Computed values

crystal	space group	case	method	result	lab value
SrCaNF	R3m	biaxial ε∥ = +1%, (0001) plane	HSE06@PBE	calculated Eg^dir 2.943 eV	-
monoclinic BaBiO3	C2/m	+1.2% biaxial strain in the (010) plane	GGA-PBEsol	V/N 16.6 Å³ per atom	unstrained BaBiO3 (C2/m): volume = 16.42 Å³/atom (diffraction)